Compound & Symmetry & Method & Remark & Result & experimental value \\
\hline
C15 Co$_{2}$Ti & - & DFT-r2SCAN & - & largest site-resolved magnetic moment 1.54 Bohr magnetons; saturation magnetization 0.64 T; absolute value of the spin polarization at E$_{F}$ 18 % & - \\
Sc2CN & R-3m & DFT-r2SCAN & the magnetic order is undecided & largest site-resolved magnetic moment 0.29 Bohr magnetons; saturation magnetization 0.10 T; absolute value of the spin polarization at E$_{F}$ 1 %; E(lowest non-FM order) − E(FM) 4 meV per magnetic atom & - \\
BaCo2Ta8Se8 & P42/m & DFT-PBEsol & the magnetic order is undecided & largest site-resolved magnetic moment 0.07 Bohr magnetons; saturation magnetization 0.01 T; absolute value of the spin polarization at E$_{F}$ 0.0 %; E(lowest non-FM order) − E(FM) 0.0 meV per magnetic atom & - \\
chromium arsenide Cr$_{3}$As & Pm$\bar{3}$n & DFT-r2SCAN & - & largest site-resolved magnetic moment 2.31 Bohr magnetons; saturation magnetization 0.00 T; absolute value of the spin polarization at E$_{F}$ 0.0 %; E(lowest non-FM order) − E(FM) -64 meV per magnetic atom & - \\
LaYSi2 & Cmcm & DFT-r2SCAN & the magnetic order is undecided & largest site-resolved magnetic moment 0.07 Bohr magnetons; saturation magnetization 0.04 T; absolute value of the spin polarization at E$_{F}$ 27 %; E(lowest non-FM order) − E(FM) 3 meV per magnetic atom & - \\
Fe$_{2}$Lu$_{2}$Ge$_{2}$C & C2/m & DFT-r2SCAN & - & largest site-resolved magnetic moment 2.27 Bohr magnetons; saturation magnetization 0.00 T; absolute value of the spin polarization at E$_{F}$ 0.0 % & - \\
Ba2MnS3 & Pnma & r²SCAN+rVV10 & - & largest site-resolved magnetic moment 4.09 Bohr magnetons; saturation magnetization 0.00 T; E(lowest non-FM order) − E(FM) -51 meV per magnetic atom & ordered moment 3.38 μB (orthorhombic Pnma, single crystal, for Mn, 4 K, single-crystal neutron diffraction) \\
silver manganese chloride Ag$_{2}$MnCl$_{4}$ & Cmmm & r²SCAN+U+rVV10 & the magnetic order is undecided & largest site-resolved magnetic moment 4.51 Bohr magnetons; saturation magnetization 0.00 T; E(lowest non-FM order) − E(FM) 0.0 meV per magnetic atom & - \\
iron monoselenide & P4/nmm & DFT-r2SCAN & - & largest site-resolved magnetic moment 3.07 Bohr magnetons; saturation magnetization 0.00 T; E(lowest non-FM order) − E(FM) -407 meV per magnetic atom & - \\
cubic NdRh₃B & Pm3̄m & DFT-r2SCAN & 4f moments left out; the magnetic order is undecided & largest site-resolved magnetic moment 0.23 Bohr magnetons; saturation magnetization 0.10 T; absolute value of the spin polarization at E$_{F}$ 18 %; E(lowest non-FM order) − E(FM) 3 meV per magnetic atom & saturation moment per atom 0.46 μB (polycrystal, magnetization at 2 K in 120 kOe) \\
LaAc3Ni & Pm-3m & DFT-r2SCAN & - & largest site-resolved magnetic moment 0.71 Bohr magnetons; saturation magnetization 0.00 T; absolute value of the spin polarization at E$_{F}$ 0.0 %; E(lowest non-FM order) − E(FM) -97.6 meV per magnetic atom & - \\
chromium oxide Cr$_{3}$O$_{5}$ & C2/c & r²SCAN+U & - & largest site-resolved magnetic moment 2.24 Bohr magnetons; saturation magnetization 1.18 T; absolute value of the spin polarization at E$_{F}$ 100 %; E(lowest non-FM order) − E(FM) 15 meV per magnetic atom & - \\
Lu2ZrSe4 & Cmmm & r²SCAN+rVV10 & the magnetic order is undecided & largest site-resolved magnetic moment 0.25 Bohr magnetons; saturation magnetization 0.00 T; absolute value of the spin polarization at E$_{F}$ 0.0 %; E(lowest non-FM order) − E(FM) -3 meV per magnetic atom & - \\
CrTe$_{2}$Cl & Cmcm & r²SCAN+rVV10 & - & largest site-resolved magnetic moment 2.88 Bohr magnetons; saturation magnetization 0.00 T; absolute value of the spin polarization at E$_{F}$ 0.0 %; E(lowest non-FM order) − E(FM) -21 meV per magnetic atom & - \\
W3Mo4Mn & Im-3m & DFT-r2SCAN & - & largest site-resolved magnetic moment 3.25 Bohr magnetons; saturation magnetization 0.23 T; absolute value of the spin polarization at E$_{F}$ 3 %; E(lowest non-FM order) − E(FM) 141 meV per magnetic atom & - \\
calcium manganese antimonide CaMn$_{2}$Sb$_{2}$ & P$\bar{3}$m1 & r²SCAN+rVV10 & - & largest site-resolved magnetic moment 4.22 Bohr magnetons; saturation magnetization 0.00 T & ordered moment 3.4 μB (for Mn, neutron diffraction) \\
lanthanum sesquichloride & I4/mmm & r²SCAN+rVV10 & the magnetic order is undecided & largest site-resolved magnetic moment 0.16 Bohr magnetons; saturation magnetization 0.07 T; absolute value of the spin polarization at E$_{F}$ 35 %; E(lowest non-FM order) − E(FM) 39 meV per magnetic atom & - \\
FeIr5 & P4/mmm & DFT-r2SCAN & - & largest site-resolved magnetic moment 3.02 Bohr magnetons; saturation magnetization 0.00 T; absolute value of the spin polarization at E$_{F}$ 0.0 %; E(lowest non-FM order) − E(FM) -115 meV per magnetic atom & - \\
zinc-blende manganese monotelluride & - & r²SCAN+rVV10 & - & largest site-resolved magnetic moment 4.34 Bohr magnetons; saturation magnetization 0.00 T; E(lowest non-FM order) − E(FM) -110 meV per magnetic atom & MnTe (NiAs type, P63/mmc): ordered moment 5 μB (for Mn) \\
manganese molybdenum oxide Mn$_{3}$MoO$_{6}$ & R3 & r²SCAN+U & the magnetic order is undecided & largest site-resolved magnetic moment 4.14 Bohr magnetons; saturation magnetization 0.51 T; E(lowest non-FM order) − E(FM) -19 meV per magnetic atom & - \\
LaY$_{2}$Ga intermetallic & P4/mmm & DFT-r2SCAN & - & largest site-resolved magnetic moment 0.32 Bohr magnetons; absolute value of the spin polarization at E$_{F}$ 15 % & - \\
NaRa$_{2}$Pt$_{2}$ intermetallic & R$\bar{3}$m & DFT-r2SCAN & - & largest site-resolved magnetic moment 0.03 Bohr magnetons; saturation magnetization 0.03 T; absolute value of the spin polarization at E$_{F}$ 15 % & - \\
FeGaN2 & I-42d & DFT-r2SCAN & - & largest site-resolved magnetic moment 3.38 Bohr magnetons; saturation magnetization 0.00 T; E(lowest non-FM order) − E(FM) -552 meV per magnetic atom & - \\
MnSbS$_{2}$Cl & Pnma & r²SCAN+rVV10 & - & largest site-resolved magnetic moment 4.31 Bohr magnetons; saturation magnetization 0.00 T; E(lowest non-FM order) − E(FM) -32 meV per magnetic atom & - \\